First-principles data

evGW0@r2SCAN run on ordered Mg0.5Zn0.5O (P4/mmm), +1% uniaxial strain along [110], other dimensions held finished: calculated E_g (direct) = 5.200 eV [experiment: Mg0.5Zn0.5O (alloy, P63mc): band gap 4.5 eV (film)]
vdW-DF3-opt2 run on PdGe (P213) finished: density of states within about 0.2 eV of the Fermi energy = 0.285 states/eV per atom